In4Ni(110) surface (Ccce), 5.4-Å-thick slab
functional: PBEsol
surface energy: 0.59 J/m²

CdMg3H6F2 (Amm2)
functional: PBE+D3(BJ)
hole mass (harmonic mean over directions): 0.913 m_e

Al2B3N5 (R3m), Si_Al (site 2 of 2), 1-in-8 replacement
functional: r2SCAN
lattice constant a: 2.770 Å
lattice constant c: 34.27 Å
mean distance from the doped site to its 4 nearest neighbours: 1.716 Å
change in volume per atom: -1.232 %

MnNbP(010) surface (Pnma), 7.1-Å-thick slab
functional: RPBE
net magnetic moment: 0.39 μB per atom

NiAs-type NiS(10-10) surface, 5.9-Å-thick slab
functional: PBE
work function: 5.18 eV

Ta4NaRbO12 (F-43m)
functional: PBE
volume: 16.4 Å³ per atom

BaSrMn2O6 (P63/mmc)
functional: r2SCANh
remark: not the ground state
largest spin moment on one atom: 2.924 μB

NiPtCo, thin film exposing the (001) face, t_film ≈ 13 Å, surface ∥ parent {0001}_hex, Al replacing the outermost Pt
functional: PBE
density of states within about 0.2 eV of the Fermi level: 1.146 states/eV per atom
spin polarisation near the Fermi level: -54.82 %
largest spin moment on one atom: 1.734 μB

Cd3ZnSe4 (P-43m)
functional: r2SCAN+D3(BJ)
formation energy: -0.75 eV per atom

ZnMgSe2, thin film exposing the (11-20) face, about 8 Å thick, with tellurium in place of the outermost selenium
functional: HSE06@PBE
calculated smallest direct gap: 3.284 eV

β-InSe (P6_3/mmc)
functional: PBE+D3(BJ)
lattice constant a: 4.040 Å
lattice constant c: 16.75 Å
density: 5.437 g/cm³
mean distance to the nearest neighbour: 2.663 Å
mean spacing of the layers: 8.375 Å
experimental value: a = 4, c = 16.62 Å (powder, X-ray diffraction), density = 5.55 g/cm³ (hexagonal)

Al2MgO4 (R3m), N_O (site 2 of 4), 1-in-16 replacement
functional: PBE+D4
remark: doubtful: it includes the strain energy of another functional's geometry
substitution energy: 5.84 eV

Ga2PAs (P3m1), Cd substituting for Ga (site 1 of 6), 1 in 18
functional: PET-OMat-S (machine-learned potential)
substitution energy: 1.02 eV

MoWS2Se2 (Pm), two-dimensional structure, layer count 2
functional: PBE+D3(BJ)
mean distance to the nearest neighbour: 2.447 Å
height between the outermost atoms: 9.443 Å
mean spacing of the layers: 6.189 Å

AlBAsSb (R3m), V_As[0], 28-atom supercell, elemental reference states
functional: vdW-DF-C09
remark: doubtful: it includes the strain energy of another functional's geometry
formation energy: 2.96 eV

MoZn7 (Fm-3m), Li substituting for Zn (next to 12 Zn), 1 in 28
functional: PBE
remark: doubtful: it includes the strain energy of another functional's geometry
substitution energy: -1.11 eV

Ni2YB2C(100) surface (I4/mmm), 7.0-Å-thick slab
functional: PBEsol
mean distance to the nearest neighbour: 1.822 Å
distance between the film's outermost nuclei: 5.471 Å
shortest distance between two atoms: 1.458 Å

diamond cubic Si (Fd-3m), (110) surface, 7.7 Å film, hydrogen-capped
functional: HSE06@PBE
calculated band gap: 1.85 eV
experimental value: bulk Si (diamond structure, Fd-3m): band gap = 1.12 eV

Sc2Ge2S5 (P-3m1)
functional: rVV10
calculated band gap: 1.08 eV

Hf3ZrO8 (P2/m), N_O (site 3 of 4), 1-in-16 replacement
functional: r2SCAN
net spin moment of the cell: 1 μB
largest spin moment on one atom: 0.659 μB

TiPtSi2 (Pmn21), (100) surface, 6.0 Å film
functional: PET-OMAD-S (machine-learned potential)
surface energy: 1.33 J/m²

InGaSb2 (Pmn21), (100) surface, 8.9 Å film
functional: r2SCAN
surface energy: 0.47 J/m²

GeScBiSe2Te2 (Pmm2)
functional: PBE
formation energy: -0.55 eV per atom

Sn2PbBaO6 (Amm2), Pb_Sn[0], 30-atom simulation cell
functional: rSCAN
calculated widest gap near the Fermi level: 1.492 eV
calculated gap between filled and empty levels: 1.492 eV